Calculated properties

| compound | space group | case | experiment | theory | remark | result |
|---|---|---|---|---|---|---|
| Mg5Zr3 | I4/mmm | -4.5% biaxial strain in the (001) plane, other dimensions held | - | DFT (PBEsol) | - | calculated band gap 0.00 eV |
| YTaN₂O | P3₂21 | - | YTaN2O (alloy, Pnma): band gap 2.1 eV (diffuse reflectance) | HSE06 hybrid DFT | - | calculated smallest valence-to-conduction band gap at the same k-point 2.982 eV |
| C₄N₅Se₃ | P1̄ | -1% (001) biaxial strain | - | rVV10 | doubtful: the average over energy may be far from the value at the Fermi level itself, and can even change the other way | DOS near EF (about ±0.4 eV) 0.185 states/eV per atom |
| Ca₂VO₄ | Pbam | ferromagnetic | - | rMS-RPBEl | - | harmonic average of the effective mass of holes over crystal directions 2.764 m_e; highest spin magnetic moment among all atomic sites 1.010 μB |
| Fe₃TlCd₂ | P4/mmm | - | - | DFT-LDA | - | V/N 15.2 Å3/atom |
| SnPb₂Si₁₃ | P4̄2m | -1.2% (001) biaxial strain | - | HSE06 hybrid DFT | - | calculated band gap 0.17 eV |
| Ca₂LuSbO₆ | C2/m | - | - | DFT (PBEsol) | - | photon energy at which the absorption coefficient reaches 10 μm⁻¹ 4.337 eV; reflectivity at 589 nm 12.86 %; n(589 nm) 2.118; extinction coefficient κ (λ = 589 nm) 0.000; n(193 nm) 2.811; extinction coefficient κ (λ = 193 nm) 0.879 |
| InAl₂P₃ | C2/m | pressure: 1.5 GPa | - | HSE06 hybrid DFT | - | calculated smallest valence-to-conduction band gap at the same k-point 1.290 eV |
| CsRbAuBr₄ | Pmmm | - | - | DFT-LDA | doubtful: it includes the strain energy of another functional's geometry | enthalpy of formation -1.32 eV/atom |
| Fe₃Pt₁₂Al | P4/mmm | +2.25% (001) biaxial strain | - | HSE06 hybrid DFT | - | calculated band gap 0.00 eV |
| NaHg₂GaS₄ | I4̄2m | +2.25% (001) biaxial strain | - | revTPSS | - | average electron effective mass 0.12 m_e |
| NbW₂Mo₈ | C2/m | +2.4% (001) biaxial strain | - | r2SCAN meta-GGA | - | longest center-to-vertex distance in the Nb coordination polyhedron 2.827 Å; ε⊥ (normal to the (001) plane) -2.097 % |
| Sc3Ti5N8 | R-3m | - | - | SOGGA | - | DOS near EF (about ±0.4 eV) 0.340 states/eV per atom |
| BaRhRuSn₂ | P4/nmm | - | - | DFT (PBEsol) | doubtful | n(589 nm) 2.174 |
| HgCdSeTe | R3m | - | - | DFT (PBEsol) | - | lowest zone-center optical phonon frequency (negative if imaginary) 23.51 cm^-1 |
| TaCo₂Al | Fm3̄m | -0.5% (001) biaxial strain | unstrained TaCo2Al (Fm-3m): ordered moment 0.75 μB (for Co) | MVS | - | DOS near EF (about ±0.2 eV) 0.206 states/eV per atom; average vF 4.491 10⁵ m/s; spin polarization P close to the Fermi level 99.16 %; highest spin magnetic moment among all atomic sites 1.178 μB |
| C₁₈H₁₀Cl₂O₂S₂ | P1̄ | -3.6% uniaxial deformation along [100] | - | rVV10 | without LO-TO splitting | highest phonon wavenumber at q = 0 (without LO–TO splitting) 3132 cm^-1 |
| Cu₂AlGaSSe₃ | P1 | - | - | DFT (PBEsol) | doubtful | static dielectric constant ε0 11.6 |
| Mn₂FePd₉ | P3̄m1 | in the Mn₂FeNi₉ lattice | - | r2SCAN meta-GGA | - | average distance from each atom to its closest neighbor 2.495 Å; ⟨dNN⟩ (Pd site, 12-fold coordination) 2.501 Å |
| RuCo₄Ag₃ | Pmmm | - | - | MACE-MPA-0 (machine-learned potential) | - | compression modulus 136 GPa |
| Sr₃Ta₂TiO₉ | P3̄m1 | -0.8% uniaxial deformation along [112̄0] | - | SevenNet-l3i5 (machine-learned potential) | - | strain energy 0.441 meV/atom; axial stress under uniaxial loading (tensile positive) -1.346 GPa |
| AgCuBi | I4/mmm | -2.4% uniaxial strain along [100] | - | r2SCAN meta-GGA | - | DOS near EF (about ±0.2 eV) 0.393 states/eV per atom; strain energy 3.056 meV/atom; axial stress under uniaxial loading (tensile positive) -1.855 GPa |
| Ga2AlN2P | Imm2 | - | - | rMS-RPBEl | doubtful: the gap is so narrow that the bands may be crossed or inverted | calculated band gap 0.05 eV |
| NiAg | Pmma | - | - | HISS | - | total magnetic moment per atom 0.49 Bohr magnetons per atom |